Relaxed structures from a DFT study of Ca on La's site in La2O3 (Ia-3)

They can include metastable forms and reference structures, such as a clean host or a free molecule. Learned potentials proposed many of the starting structures, and made any amorphous part.

A periodic cell (CaLa63O96, charge -1), relaxed in r2SCAN:
160
Lattice="-11.3787 -11.3787 0 -11.3787 0 -11.3787 0 -11.3787 -11.3787" pbc="T T T"
La -22.721 -22.75 -22.724
O -12.96 -12.836 -21.599
O -15.906 -15.48 -21.293
O -18.534 -18.216 -21.168
La -14.555 -17.072 -19.913
La -13.894 -11.381 -19.913
La -17.066 -14.227 -19.58
La -11.351 -8.56 -19.581
O -18.533 -15.905 -18.654
O -15.608 -12.536 -18.651
O -9.908 -10.222 -18.658
O -18.197 -21.165 -18.524
O -15.908 -18.644 -18.53
O -12.544 -12.967 -18.535
O -21.164 -18.53 -18.233
O -15.482 -15.601 -18.227
O -12.962 -9.922 -18.227
La -14.234 -19.586 -17.071
La -17.07 -17.071 -17.07
La -11.378 -17.062 -17.066
La -19.91 -14.556 -17.068
La -14.22 -13.886 -17.064
La -11.342 -11.385 -17.103
La -8.525 -8.9 -17.113
La -11.373 -5.698 -17.072
O -15.482 -21.29 -15.905
O -18.652 -18.53 -15.914
O -12.968 -15.603 -15.909
O -9.794 -12.848 -15.899
O -15.487 -9.915 -15.91
O -12.546 -18.652 -15.604
O -18.225 -15.478 -15.603
O -15.915 -12.959 -15.603
O -10.223 -9.803 -15.608
O -12.538 -7.274 -15.604
O -15.607 -18.224 -15.482
O -21.291 -15.907 -15.485
O -9.923 -15.91 -15.478
O -12.844 -12.535 -15.486
O -7.158 -10.228 -15.485
La -17.077 -19.918 -14.567
La -11.382 -14.216 -14.557
La -19.578 -17.066 -14.225
La -13.897 -17.065 -14.222
La -14.556 -11.379 -14.214
La -8.866 -11.376 -14.233
La -3.177 -11.375 -14.229
La -13.89 -5.686 -14.223
La -11.381 -19.915 -13.89
La -17.074 -14.213 -13.879
La -5.685 -14.222 -13.897
La -11.373 -8.533 -13.9
O -12.845 -21.595 -12.959
O -9.923 -18.222 -12.97
O -15.607 -15.91 -12.961
O -18.536 -12.525 -12.965
O -7.153 -12.537 -12.965
O -12.837 -10.216 -12.962
O -9.913 -6.847 -12.964
O -12.541 -15.483 -12.841
O -21.6 -12.952 -12.84
O -10.219 -12.964 -12.838
O -15.903 -9.783 -12.845
O -4.537 -9.795 -12.843
O -6.848 -7.273 -12.843
O -12.533 -4.102 -12.841
O -12.969 -18.53 -12.536
O -18.652 -15.6 -12.535
O -7.273 -15.603 -12.539
O -15.481 -12.843 -12.538
O -4.105 -12.841 -12.534
O -9.793 -9.914 -12.539
O -12.961 -7.152 -12.54
La -8.527 -19.599 -11.362
La -11.378 -17.073 -11.379
La -14.23 -14.549 -11.377
La -8.531 -13.893 -11.383
La -11.379 -11.377 -11.38
La -5.691 -11.38 -11.383
La -14.231 -8.864 -11.375
La -2.844 -8.869 -11.379
La -8.535 -8.202 -11.383
La -17.067 -5.697 -11.375
La -11.376 -5.684 -11.377
La -5.697 -5.678 -11.372
La -14.214 -3.171 -11.374
La -19.905 -13.855 -11.333
La -17.1 -11.369 -11.341
O -9.796 -15.601 -10.225
O -12.96 -12.841 -10.218
O -18.642 -9.889 -10.247
O -7.278 -9.917 -10.223
O -4.111 -7.157 -10.22
O -15.481 -7.149 -10.225
O -9.787 -4.229 -10.217
O -10.225 -18.649 -9.916
O -15.905 -15.489 -9.915
O -18.197 -12.97 -9.924
O -6.847 -12.965 -9.914
O -12.533 -9.795 -9.915
O -1.168 -9.792 -9.911
O -10.223 -7.278 -9.916
O -12.842 -15.908 -9.792
O -9.913 -12.537 -9.795
O -15.594 -10.221 -9.788
O -4.232 -10.225 -9.795
O -7.158 -6.855 -9.794
O -12.838 -4.528 -9.799
O -9.909 -1.157 -9.79
La -11.379 -14.225 -8.867
La -17.097 -8.568 -8.86
La -5.691 -8.535 -8.867
La -11.349 -2.82 -8.866
La -8.866 -17.07 -8.54
Ca -19.557 -11.38 -8.535
La -13.895 -11.378 -8.532
La -8.203 -11.382 -8.537
La -8.867 -5.688 -8.532
La -3.178 -5.689 -8.532
La -11.382 -8.535 -8.201
La -5.721 -2.813 -8.208
O -15.593 -12.541 -7.278
O -9.914 -10.224 -7.278
O -1.461 -6.852 -7.269
O -12.841 -6.849 -7.275
O -7.155 -4.544 -7.279
O -10.22 -15.482 -7.154
O -12.531 -12.965 -7.153
O -6.851 -9.795 -7.156
O -4.532 -7.28 -7.153
O -10.223 -4.111 -7.153
O -7.275 -12.841 -6.848
O -12.959 -9.916 -6.846
O -9.798 -7.157 -6.847
O -4.099 -4.232 -6.843
O -7.262 -1.489 -6.822
La -14.23 -13.893 -5.69
La -11.379 -11.381 -5.689
La -5.69 -11.377 -5.687
La -8.535 -8.865 -5.689
La -2.84 -8.208 -5.694
La -5.688 -5.683 -5.692
La -8.524 -3.157 -5.708
La -5.721 -0.007 -5.728
O -9.791 -12.843 -4.532
O -7.277 -7.153 -4.535
O -1.578 -4.225 -4.53
O -10.223 -9.792 -4.233
O -6.845 -4.106 -4.227
O -4.523 -1.591 -4.222
O -12.837 -12.536 -4.104
O -7.156 -10.219 -4.109
O -4.223 -6.849 -4.104
La -11.373 -14.218 -3.168
La -5.691 -8.532 -3.173
La -8.867 -11.376 -2.837
La -8.206 -5.69 -2.848
O -4.222 -4.529 -1.584
O -6.847 -7.271 -1.465
O -9.794 -9.908 -1.172

A periodic cell (CaLa63O96, charge +1), relaxed in r2SCAN with forces of up to 0.12 eV/Å left:
160
Lattice="-11.3787 -11.3787 0 -11.3787 0 -11.3787 0 -11.3787 -11.3787" pbc="T T T"
O -12.925 -12.831 -21.589
O -15.901 -15.483 -21.295
O -18.537 -18.226 -21.175
O -10.159 -11.86 -20.503
La -14.559 -17.081 -19.913
La -13.914 -11.381 -19.91
La -17.085 -14.231 -19.593
La -11.422 -8.533 -19.645
O -10.165 -10.909 -19.329
O -15.625 -12.542 -18.658
O -18.544 -15.927 -18.65
O -18.274 -21.16 -18.518
O -15.914 -18.659 -18.528
O -12.61 -13.014 -18.517
O -21.183 -18.668 -18.268
O -15.5 -15.617 -18.231
O -12.927 -9.927 -18.233
La -14.221 -19.586 -17.07
La -17.057 -17.069 -17.079
La -11.378 -17.07 -17.057
La -19.916 -14.563 -17.067
La -14.261 -13.92 -17.059
La -11.416 -11.465 -17.074
La -11.371 -5.715 -17.066
La -8.435 -8.823 -17.025
O -15.468 -21.291 -15.889
O -18.668 -18.545 -15.912
O -12.972 -15.607 -15.902
O -9.811 -12.846 -15.917
O -15.487 -9.919 -15.922
O -10.208 -9.806 -15.738
O -12.542 -18.652 -15.601
O -18.226 -15.495 -15.606
O -15.913 -12.958 -15.604
O -12.54 -7.278 -15.614
O -15.612 -18.226 -15.481
O -21.291 -15.923 -15.48
O -9.918 -15.907 -15.478
O -12.83 -12.528 -15.518
O -7.141 -10.198 -15.472
La -11.376 -14.237 -14.553
La -17.041 -19.917 -14.531
La -19.583 -17.067 -14.223
La -13.899 -17.067 -14.22
La -14.551 -11.365 -14.226
La -8.861 -11.388 -14.242
La -3.17 -11.389 -14.218
La -13.887 -5.689 -14.224
La -11.377 -19.895 -13.895
La -17.04 -14.219 -13.913
La -5.684 -14.224 -13.896
La -11.372 -8.532 -13.918
O -9.919 -18.227 -12.969
O -15.611 -15.909 -12.961
O -18.521 -12.557 -12.978
O -7.156 -12.534 -12.978
O -12.826 -10.208 -12.984
O -9.913 -6.835 -12.968
O -12.831 -21.603 -12.924
O -10.216 -12.961 -12.855
O -12.537 -15.481 -12.841
O -15.89 -9.796 -12.847
O -4.534 -9.799 -12.841
O -6.848 -7.261 -12.84
O -12.537 -4.101 -12.832
O -21.589 -12.952 -12.71
O -15.467 -12.844 -12.554
O -9.786 -9.904 -12.589
O -12.972 -18.528 -12.54
O -18.667 -15.589 -12.534
O -7.264 -15.603 -12.542
O -4.104 -12.838 -12.525
O -12.932 -7.146 -12.54
La -11.413 -22.67 -11.373
La -8.518 -19.604 -11.371
La -11.377 -17.066 -11.385
La -14.217 -14.549 -11.373
La -19.815 -13.934 -11.424
La -8.533 -13.898 -11.389
La -17.064 -11.366 -11.371
La -11.365 -11.377 -11.389
La -5.703 -11.378 -11.377
La -14.21 -8.861 -11.378
La -2.884 -8.837 -11.382
La -8.539 -8.195 -11.38
La -11.372 -5.669 -11.381
La -5.679 -5.688 -11.363
La -14.224 -3.162 -11.375
O -18.59 -9.892 -10.269
O -9.783 -15.616 -10.214
O -12.944 -12.842 -10.225
O -7.291 -9.908 -10.221
O -15.479 -7.159 -10.224
O -4.125 -7.142 -10.212
O -9.807 -4.09 -10.18
O -10.248 -18.669 -9.922
O -15.911 -15.479 -9.915
O -18.273 -12.98 -9.929
O -6.854 -12.965 -9.922
O -12.518 -9.79 -9.924
O -1.231 -9.745 -9.926
O -10.22 -7.231 -9.92
O -12.84 -15.908 -9.791
O -9.914 -12.544 -9.804
O -15.588 -10.23 -9.792
O -4.246 -10.218 -9.783
O -7.168 -6.832 -9.796
O -12.83 -4.509 -9.763
La -11.371 -14.232 -8.863
La -17.081 -8.551 -8.873
La -5.71 -8.529 -8.854
La -11.423 -2.849 -8.799
La -8.868 -17.094 -8.542
Ca -19.313 -11.38 -8.535
La -13.873 -11.38 -8.535
La -8.214 -11.38 -8.538
La -8.873 -5.666 -8.528
La -3.18 -5.678 -8.53
La -11.375 -8.529 -8.204
La -5.699 -2.83 -8.193
O -15.584 -12.531 -7.273
O -9.916 -10.218 -7.27
O -1.451 -6.873 -7.306
O -12.841 -6.85 -7.274
O -7.159 -4.532 -7.276
O -4.524 -7.278 -7.151
O -10.217 -15.531 -7.148
O -12.517 -12.97 -7.145
O -6.857 -9.795 -7.148
O -10.247 -4.092 -7.145
O -7.291 -12.851 -6.852
O -9.788 -7.142 -6.854
O -12.949 -9.915 -6.843
O -4.099 -4.224 -6.842
O -7.208 -1.486 -6.801
La -14.207 -13.899 -5.689
La -17.06 -11.392 -5.698
La -11.37 -11.38 -5.684
La -5.709 -11.381 -5.691
La -8.539 -8.861 -5.684
La -2.849 -8.217 -5.691
La -5.69 -5.689 -5.689
La -8.515 -3.152 -5.7
O -9.788 -12.854 -4.484
O -7.269 -7.154 -4.529
O -1.55 -4.234 -4.529
O -10.221 -9.796 -4.217
O -6.843 -4.103 -4.228
O -4.509 -1.582 -4.221
O -12.825 -12.547 -4.083
O -7.162 -10.221 -4.093
O -4.217 -6.851 -4.108
La -11.371 -14.224 -3.152
La -5.688 -8.532 -3.173
La -8.865 -11.369 -2.831
La -8.204 -5.688 -2.846
O -4.213 -4.527 -1.583
O -6.844 -7.274 -1.465
O -9.811 -9.911 -1.155
La -5.686 -5.692 -0.005

A periodic cell (CaLa31O48, charge +1), relaxed in r2SCAN with forces of up to 0.40 eV/Å left:
80
Lattice="0 0 -11.3787 0 11.3787 0 11.3787 0 0" pbc="T T T"
La 8.543 2.533 -11.373
La 0.006 5.693 -11.374
La 5.726 0.086 -11.342
La 2.765 8.902 -11.309
O 4.128 1.505 -10.298
O 7.276 4.228 -10.214
O 1.572 7.173 -10.214
O 9.768 9.916 -10.203
O 10.199 1.59 -9.922
O 1.173 4.111 -9.915
O 6.851 7.291 -9.925
O 1.391 10.275 -9.861
O 7.153 1.171 -9.759
O 4.229 4.542 -9.801
O 9.923 6.857 -9.788
O 4.248 9.732 -9.313
La 0.014 8.576 -8.853
La 5.658 2.841 -8.845
Ca 2.972 0.29 -8.674
La 8.258 5.628 -8.538
La 2.527 5.684 -8.543
La 8.87 11.377 -8.522
La 0.007 2.829 -8.213
La 5.86 8.36 -8.125
O 3.889 9.784 -7.816
O 1.427 1.201 -7.254
O 9.925 4.503 -7.269
O 4.28 6.789 -7.221
O 1.172 7.258 -7.151
O 7.149 10.179 -7.245
O 4.508 1.566 -7.146
O 6.868 4.076 -7.134
O 10.216 9.789 -7.126
O 1.598 4.23 -6.861
O 9.786 1.449 -6.834
O 7.358 7.085 -6.806
La 0.031 0.006 -5.705
La 5.752 0.083 -5.723
La 2.841 2.499 -5.709
La 8.551 3.164 -5.677
La 0.002 5.67 -5.698
La 2.821 8.147 -5.731
La 5.711 5.642 -5.636
La 8.559 8.867 -5.641
O 7.236 1.427 -4.572
O 1.693 9.918 -4.583
O 4.114 4.212 -4.499
O 9.829 7.155 -4.513
O 1.189 1.55 -4.204
O 10.227 4.105 -4.228
O 1.524 6.883 -4.194
O 4.524 7.312 -4.237
O 6.813 9.825 -4.227
O 4.256 1.101 -4.12
O 7.16 4.482 -4.058
O 9.936 10.207 -4.073
La 5.666 2.841 -3.156
La 0.028 8.527 -3.182
La 3.187 5.715 -2.832
La 8.873 5.696 -2.842
La 2.546 11.375 -2.82
La 8.206 11.362 -2.831
La 0.012 2.849 -2.523
La 5.662 8.556 -2.477
O 9.884 1.19 -1.608
O 1.464 4.557 -1.611
O 7.146 6.875 -1.595
O 4.532 4.123 -1.475
O 10.241 7.287 -1.473
O 1.184 9.765 -1.472
O 6.804 1.551 -1.425
O 4.23 10.228 -1.4
O 1.579 1.461 -1.176
O 9.792 4.238 -1.153
O 4.09 7.181 -1.123
O 7.265 9.933 -1.14
La 11.354 0.006 -0.011
La 2.842 3.183 -0.016
La 5.686 5.683 -0.012
La 8.561 8.211 -0.009

A periodic cell (CaLa31O48, charge +1), relaxed in HSE06 with forces of up to 0.33 eV/Å left:
80
Lattice="0 0 -11.3787 0 11.3787 0 11.3787 0 0" pbc="T T T"
La 5.684 0.012 -11.367
La 2.868 3.166 -11.373
La 5.709 5.685 -11.372
La 8.542 8.213 -11.375
O 4.165 1.497 -10.272
O 7.261 4.232 -10.221
O 1.585 7.277 -10.174
O 9.855 9.924 -10.216
O 10.165 1.643 -9.94
O 1.139 4.138 -9.928
O 6.857 7.277 -9.92
O 4.479 9.777 -9.937
O 7.157 1.152 -9.788
O 4.211 4.546 -9.8
O 9.93 6.869 -9.76
O 1.223 10.898 -9.117
La 5.663 2.831 -8.872
La 11.336 8.513 -8.8
Ca 3.443 -0.001 -8.535
La 2.505 5.688 -8.535
La 8.186 5.688 -8.535
La 8.877 11.377 -8.535
La 11.335 2.863 -8.269
La 5.663 8.545 -8.198
O 1.217 0.469 -7.96
O 9.931 4.507 -7.31
O 4.212 6.828 -7.269
O 7.157 10.224 -7.282
O 4.476 1.598 -7.133
O 6.856 4.098 -7.15
O 1.138 7.237 -7.141
O 10.164 9.733 -7.13
O 9.855 1.452 -6.853
O 1.585 4.098 -6.896
O 7.261 7.144 -6.85
O 4.167 9.879 -6.797
La 8.541 3.164 -5.696
La 0.008 5.662 -5.678
La 5.711 5.691 -5.697
La 2.867 8.21 -5.697
La 8.507 8.835 -5.681
La 11.353 11.282 -5.688
La 5.684 11.365 -5.703
La 2.953 2.562 -5.629
O 7.295 1.463 -4.522
O 4.104 4.209 -4.53
O 9.825 7.142 -4.523
O 1.576 9.897 -4.488
O 1.182 1.563 -4.349
O 10.22 4.1 -4.235
O 4.539 7.261 -4.228
O 6.869 9.804 -4.221
O 4.24 1.182 -4.078
O 7.163 4.525 -4.108
O 1.467 6.834 -4.097
O 9.95 10.213 -4.125
La 5.731 2.842 -3.153
La 0.014 8.51 -3.154
La 3.189 5.688 -2.845
La 8.872 5.689 -2.846
La 2.522 11.377 -2.846
La 8.21 11.377 -2.845
La 0.014 2.866 -2.536
La 5.732 8.533 -2.539
O 9.95 1.163 -1.568
O 1.467 4.543 -1.595
O 7.164 6.851 -1.581
O 4.24 10.194 -1.613
O 6.869 1.573 -1.47
O 4.539 4.116 -1.464
O 10.22 7.274 -1.456
O 1.182 9.812 -1.342
O 1.576 1.479 -1.203
O 9.824 4.234 -1.168
O 4.104 7.168 -1.161
O 7.294 9.913 -1.169
La 2.953 8.815 -0.061
La 11.351 0.092 -0.005
La 8.507 2.54 -0.009
La 0.009 5.713 -0.012

A periodic cell (CaLa31O48, charge -1), relaxed in HSE06:
80
Lattice="0 0 -11.3787 0 11.3787 0 11.3787 0 0" pbc="T T T"
La 0.027 0.004 -11.351
La 2.853 3.164 -11.368
La 5.685 5.691 -11.374
La 8.53 8.203 -11.377
La 5.653 0.008 -11.347
La 2.852 8.903 -11.337
O 4.118 1.492 -10.255
O 7.27 4.227 -10.226
O 1.583 7.152 -10.22
O 9.795 9.919 -10.22
O 10.216 1.586 -9.913
O 1.155 4.109 -9.919
O 6.852 7.269 -9.918
O 4.558 9.786 -9.928
O 7.157 1.157 -9.794
O 4.218 4.536 -9.794
O 9.917 6.853 -9.8
O 1.464 10.218 -9.799
La 5.656 2.811 -8.868
La 0.023 8.557 -8.874
La 8.867 0.002 -8.536
La 2.504 5.69 -8.537
La 8.191 5.688 -8.537
Ca 3.199 11.376 -8.536
La 0.021 2.823 -8.198
La 5.654 8.567 -8.204
O 1.464 1.163 -7.274
O 9.917 4.527 -7.27
O 4.218 6.841 -7.277
O 7.157 10.22 -7.281
O 6.85 4.112 -7.154
O 1.153 7.269 -7.154
O 10.213 9.794 -7.16
O 4.557 1.595 -7.145
O 9.796 1.459 -6.851
O 1.585 4.227 -6.855
O 7.271 7.153 -6.848
O 4.117 9.886 -6.817
La 2.85 2.475 -5.734
La 8.529 3.176 -5.698
La 0.002 5.687 -5.691
La 5.687 5.691 -5.696
La 2.852 8.215 -5.705
La 8.527 8.873 -5.69
La 0.029 11.374 -5.723
La 5.654 11.373 -5.729
O 7.268 1.468 -4.531
O 4.107 4.224 -4.538
O 9.794 7.152 -4.531
O 1.58 9.909 -4.52
O 1.153 1.573 -4.233
O 10.213 4.105 -4.228
O 4.529 7.273 -4.226
O 6.848 9.791 -4.226
O 4.218 1.152 -4.111
O 7.151 4.529 -4.108
O 1.456 6.848 -4.102
O 9.914 10.216 -4.112
La 5.681 2.837 -3.19
La 11.377 8.541 -3.179
La 2.504 0.001 -2.847
La 8.191 0 -2.847
La 3.179 5.687 -2.848
La 8.866 5.691 -2.849
La 0.001 2.84 -2.514
La 5.683 8.542 -2.504
O 9.914 1.164 -1.583
O 1.456 4.534 -1.591
O 7.151 6.848 -1.585
O 4.217 10.225 -1.584
O 6.85 1.591 -1.469
O 4.53 4.108 -1.467
O 10.213 7.271 -1.466
O 1.154 9.804 -1.46
O 1.58 1.469 -1.171
O 9.791 4.227 -1.166
O 4.106 7.154 -1.159
O 7.27 9.911 -1.164
La 8.528 2.506 -0.001
La -0.001 5.689 -0.001

A periodic cell (CaLa31O48, net moment 1 μB), relaxed in HSE06:
80
Lattice="0 0 -11.3787 0 11.3787 0 11.3787 0 0" pbc="T T T"
La 2.858 3.167 -11.368
La 5.69 5.686 -11.373
La 5.644 0.014 -11.348
O 4.138 1.507 -10.247
O 7.266 4.228 -10.23
O 1.558 7.199 -10.213
O 9.874 9.907 -10.216
O 10.223 1.575 -9.941
O 1.16 4.12 -9.927
O 6.84 7.286 -9.924
O 4.43 9.792 -9.918
O 7.16 1.148 -9.802
O 4.22 4.544 -9.796
O 9.904 6.84 -9.784
O 1.55 10.307 -9.642
La 5.669 2.822 -8.871
La 11.327 8.453 -8.835
Ca 3.293 0.072 -8.455
La 2.505 5.691 -8.54
La 8.175 5.684 -8.524
La 8.877 11.373 -8.544
La 0.024 2.825 -8.209
La 5.643 8.566 -8.197
O 1.474 1.151 -7.294
O 9.915 4.525 -7.276
O 4.209 6.852 -7.276
O 7.16 10.218 -7.292
O 6.853 4.115 -7.156
O 1.139 7.256 -7.153
O 10.216 9.776 -7.167
O 4.568 1.602 -7.139
O 9.801 1.45 -6.869
O 1.59 4.219 -6.867
O 7.255 7.159 -6.851
O 4.14 9.896 -6.793
La 2.853 2.483 -5.728
La 8.53 3.171 -5.703
La 0.004 5.673 -5.689
La 5.683 5.69 -5.697
La 2.852 8.217 -5.699
La 8.526 8.869 -5.694
La 0.031 11.368 -5.724
La 5.675 11.377 -5.716
O 7.277 1.469 -4.519
O 4.098 4.221 -4.537
O 9.796 7.151 -4.532
O 1.579 9.909 -4.511
O 1.158 1.573 -4.239
O 10.212 4.1 -4.232
O 4.526 7.27 -4.222
O 6.86 9.792 -4.22
O 4.22 1.154 -4.104
O 7.15 4.53 -4.113
O 1.456 6.848 -4.102
O 9.914 10.216 -4.112
La 5.684 2.842 -3.189
La 11.37 8.534 -3.185
La 2.513 0.002 -2.861
La 3.174 5.677 -2.864
La 8.862 5.688 -2.856
La 8.182 11.374 -2.855
La 0.007 2.857 -2.533
La 5.703 8.539 -2.523
O 9.923 1.148 -1.582
O 1.451 4.533 -1.598
O 7.152 6.852 -1.583
O 4.222 10.201 -1.591
O 6.841 1.582 -1.461
O 4.527 4.118 -1.468
O 10.207 7.269 -1.462
O 1.159 9.8 -1.426
O 1.569 1.465 -1.178
O 9.793 4.22 -1.17
O 4.088 7.169 -1.157
O 7.272 9.913 -1.15
La 11.338 0.049 -0.072
La 8.51 2.513 0
La 11.375 5.676 -0.016
La 8.522 8.203 -0.008
La 2.884 8.835 -0.048

A periodic cell (CaLa31O48, charge +2, net moment 1 μB), relaxed in HSE06:
80
Lattice="0 0 -11.3787 0 11.3787 0 11.3787 0 0" pbc="T T T"
La 5.679 5.678 -11.371
La 11.357 5.72 -11.375
La 0.017 0.013 -11.334
O 7.296 4.264 -10.188
O 1.601 7.156 -10.249
O 9.796 9.929 -10.226
O 4.049 0.476 -10.049
O 7.106 1.18 -9.871
O 10.214 1.585 -9.923
O 1.142 4.124 -9.941
O 6.742 7.372 -9.934
O 4.219 4.304 -9.788
O 9.888 6.865 -9.813
O 1.494 10.169 -9.763
O 4.414 10.608 -9.841
La 0.012 8.545 -8.86
La 5.763 2.852 -8.759
La 2.508 5.663 -8.537
La 8.218 5.71 -8.542
La 8.863 11.374 -8.539
La 11.362 2.848 -8.197
La 5.729 8.486 -8.08
Ca 2.891 11.268 -8.111
O 9.893 4.552 -7.286
O 4.237 6.812 -7.289
O 7.147 10.205 -7.292
O 1.378 1.202 -7.189
O 4.466 1.569 -7.201
O 6.846 4.101 -7.176
O 1.17 7.247 -7.17
O 10.215 9.815 -7.164
O 9.763 1.471 -6.864
O 1.573 4.233 -6.872
O 7.226 7.185 -6.871
O 4.112 9.833 -6.819
La 11.36 0.025 -5.679
La 2.829 2.519 -5.707
La 8.55 3.184 -5.697
La 0.001 5.685 -5.698
La 5.671 5.676 -5.68
La 2.83 8.183 -5.688
La 8.551 8.874 -5.693
La 5.661 11.375 -5.728
O 7.266 1.475 -4.578
O 4.109 4.237 -4.538
O 9.794 7.151 -4.54
O 1.585 9.916 -4.534
O 1.179 1.569 -4.182
O 10.224 4.092 -4.223
O 4.535 7.258 -4.219
O 6.866 9.807 -4.247
O 4.23 1.154 -4.114
O 7.15 4.539 -4.132
O 1.455 6.836 -4.095
O 9.926 10.201 -4.13
La 5.685 2.868 -3.228
La -0.001 8.517 -3.19
La 8.289 0.033 -2.976
La 2.535 0.005 -2.87
La 3.184 5.708 -2.854
La 8.862 5.691 -2.856
La -0.001 2.841 -2.531
La 5.699 8.505 -2.542
O 9.963 1.173 -1.593
O 7.131 6.835 -1.567
O 6.937 1.652 -1.537
O 4.512 4.101 -1.465
O 1.488 4.52 -1.548
O 10.206 7.277 -1.47
O 4.295 10.212 -1.505
O 1.191 9.752 -1.448
O 7.371 9.936 -1.252
O 9.815 4.245 -1.174
O 1.664 1.442 -1.11
O 4.094 7.167 -1.137
La 5.983 0.044 -0.287
La 2.746 3.269 -0.079
La 8.601 2.571 -0.002
La 8.551 8.2 -0.004
La 2.747 8.878 -0.047

A periodic cell (CaLa31O48, charge +1), relaxed in DD-RSH-CAM with forces of up to 0.36 eV/Å left:
80
Lattice="0 0 -11.3787 0 11.3787 0 11.3787 0 0" pbc="T T T"
La 5.683 0.015 -11.364
La 2.87 3.176 -11.377
La 5.71 5.684 -11.367
La 8.539 8.212 -11.376
O 4.172 1.505 -10.278
O 7.257 4.231 -10.219
O 1.578 7.28 -10.171
O 9.862 9.924 -10.211
O 10.159 1.641 -9.941
O 1.141 4.141 -9.93
O 6.862 7.274 -9.919
O 4.472 9.782 -9.936
O 7.156 1.153 -9.79
O 4.209 4.542 -9.802
O 9.929 6.876 -9.76
O 1.225 10.905 -9.108
La 5.663 2.827 -8.878
La 11.328 8.508 -8.798
La 8.881 -0.001 -8.534
La 2.499 5.688 -8.536
La 8.181 5.687 -8.536
Ca 3.431 11.377 -8.535
La 11.326 2.868 -8.272
La 5.661 8.548 -8.191
O 1.221 0.465 -7.967
O 9.929 4.501 -7.309
O 4.208 6.832 -7.266
O 7.155 10.222 -7.281
O 6.86 4.103 -7.151
O 4.469 1.595 -7.133
O 1.141 7.234 -7.14
O 10.157 9.734 -7.129
O 9.864 1.452 -6.857
O 1.579 4.095 -6.901
O 7.258 7.145 -6.852
O 4.173 9.871 -6.791
La 8.538 3.164 -5.696
La 0.008 5.666 -5.676
La 5.711 5.693 -5.7
La 2.87 8.2 -5.694
La 8.507 8.842 -5.685
La 11.349 11.272 -5.684
La 5.684 11.363 -5.707
La 2.962 2.568 -5.619
O 7.295 1.463 -4.518
O 4.109 4.21 -4.526
O 9.829 7.143 -4.518
O 1.575 9.893 -4.483
O 1.191 1.557 -4.358
O 10.217 4.102 -4.237
O 4.538 7.255 -4.225
O 6.873 9.805 -4.22
O 4.242 1.182 -4.079
O 7.166 4.522 -4.112
O 1.464 6.836 -4.096
O 9.951 10.213 -4.13
La 5.731 2.839 -3.159
La 0.012 8.512 -3.16
La 2.516 0 -2.845
La 3.191 5.687 -2.846
La 8.878 5.689 -2.846
La 8.205 11.377 -2.845
La 0.013 2.864 -2.531
La 5.733 8.536 -2.532
O 9.951 1.163 -1.563
O 1.464 4.541 -1.595
O 7.165 6.853 -1.578
O 4.242 10.193 -1.612
O 6.874 1.572 -1.472
O 4.539 4.122 -1.466
O 10.218 7.273 -1.455
O 1.192 9.818 -1.334
O 1.574 1.483 -1.207
O 9.828 4.232 -1.175
O 4.107 7.166 -1.166
O 7.294 9.913 -1.172
La 2.962 8.808 -0.069
La 11.349 0.102 -0.008
La 8.508 2.534 -0.004
La 0.007 5.708 -0.013

A periodic cell (CaLa31O48, charge -1), relaxed in DD-RSH-CAM:
80
Lattice="0 0 -11.3787 0 11.3787 0 11.3787 0 0" pbc="T T T"
La 0.025 0.003 -11.352
La 2.853 3.169 -11.369
La 5.685 5.69 -11.375
La 5.652 0.008 -11.345
La 2.853 8.906 -11.336
O 4.123 1.495 -10.257
O 7.266 4.226 -10.224
O 1.579 7.152 -10.217
O 9.797 9.919 -10.217
O 10.214 1.582 -9.914
O 1.158 4.112 -9.918
O 6.855 7.266 -9.919
O 4.557 9.787 -9.928
O 7.157 1.159 -9.797
O 4.218 4.534 -9.796
O 9.916 6.855 -9.804
O 1.461 10.212 -9.806
La 5.656 2.809 -8.872
La 0.022 8.557 -8.878
La 8.872 0.002 -8.536
La 2.501 5.691 -8.537
La 8.186 5.688 -8.538
Ca 3.202 11.376 -8.535
La 0.019 2.824 -8.194
La 5.653 8.568 -8.2
O 1.461 1.17 -7.268
O 9.916 4.526 -7.266
O 4.218 6.843 -7.274
O 7.158 10.218 -7.279
O 6.852 4.116 -7.153
O 1.156 7.266 -7.154
O 10.21 9.797 -7.159
O 4.555 1.594 -7.145
O 9.798 1.46 -6.853
O 1.583 4.227 -6.859
O 7.268 7.153 -6.851
O 4.124 9.882 -6.814
La 2.85 2.47 -5.734
La 8.529 3.181 -5.698
La 0.004 5.687 -5.691
La 5.687 5.693 -5.694
La 2.851 8.21 -5.705
La 8.525 8.878 -5.69
La 0.028 11.374 -5.723
La 5.653 11.374 -5.731
O 7.266 1.469 -4.527
O 4.112 4.225 -4.536
O 9.797 7.152 -4.529
O 1.577 9.909 -4.518
O 1.155 1.569 -4.231
O 10.21 4.108 -4.228
O 4.525 7.271 -4.226
O 6.85 9.794 -4.226
O 4.217 1.155 -4.114
O 7.152 4.527 -4.111
O 1.456 6.85 -4.104
O 9.914 10.213 -4.115
La 5.681 2.837 -3.195
La 11.376 8.541 -3.183
La 2.5 0.002 -2.847
La 8.185 -0.001 -2.846
La 3.185 5.687 -2.848
La 8.871 5.691 -2.849
La 0.002 2.841 -2.509
La 5.684 8.541 -2.499
O 9.914 1.169 -1.582
O 1.456 4.532 -1.588
O 7.152 6.85 -1.582
O 4.217 10.222 -1.58
O 6.852 1.588 -1.47
O 4.527 4.111 -1.467
O 10.211 7.268 -1.466
O 1.157 9.807 -1.461
O 1.576 1.468 -1.173
O 9.794 4.227 -1.168
O 4.11 7.153 -1.162
O 7.267 9.909 -1.167
La 8.527 2.5 -0.001
La -0.001 5.688 -0.001
La 8.53 8.198 0.001
